Simulation summary

HSE06@PBE run on ordered Hf0.5Zr0.5GeO4 (I-4), ε_biax = -2.25% in the (001) plane finished: computed Eg^dir = 6.195 eV
PBEsol run on Rb3NbO8 (I-42m) (remark: without LO-TO splitting) finished: ω_max(Γ) = 913 1/cm [expt.: highest zone-centre phonon = 838 cm⁻¹ (powder, Raman)]
PBEsol run on Ge2SbScSe5, two-dimensional (2D) nanosheet, ε_biax = -2% in plane (remark: doubtful) finished: ionization potential = 4.54 eV
PET-MAD-S 1.6+D3(BJ) (machine-learned potential) run on GeSi4C7 (P-6) (remark: doubtful: it relaxed to a cell whose proportions differ from the given one's by over 8%) finished: elastic stiffness coefficient c44 = 4.96 GPa, Poisson's ratio (Voigt–Reuss–Hill average) = 0.262
WC run on MgZn2S2Se (P3m1), +3% biaxial strain in the (0001) plane finished: computed energy band gap = 1.39 eV
SCAN run on α-NaOH (Cmcm), ε_biax = +4.5% in the (001) plane finished: reciprocal of the direction-averaged inverse hole effective mass = 1.497 mₑ
PBE run on WVS2Te2 (P3m1) finished: net spin moment = 0.12 μB per atom
PBE run on GaP (R-3m) finished: computed energy band gap = 0.81 eV [expt.: GaP (phase not stated): band gap = 2.26 eV (indirect, approximate)]
PET-OMat-S (machine-learned potential) run on Pb6S3Se2Te (P2/m) finished: lowest q = 0 optical phonon frequency ν_opt (minus sign if imaginary) = -58.86 1/cm
PBEsol run on ordered Hf0.25Zr0.75O2 (P-4m2), ε_biax = -1.6% in the (001) plane (remark: doubtful) finished: reciprocal of the direction-averaged inverse hole effective mass = 1.165 mₑ
SevenNet-l3i5 (machine-learned potential) run on ordered Sn0.2Si0.8C (P3m1), uniaxial strain ∥ [1-100]: +1% finished: volume = 11.7 Å3/atom
PBEsol run on ceria (CeO2) (Fm-3m), +1% biaxial strain in the (001) plane, other dimensions held finished: computed Eg^dir = 1.981 eV [expt.: unstrained CeO2 (cubic fluorite, Fm-3m): smallest direct gap = 3.27 eV (powder, UV-vis absorption)]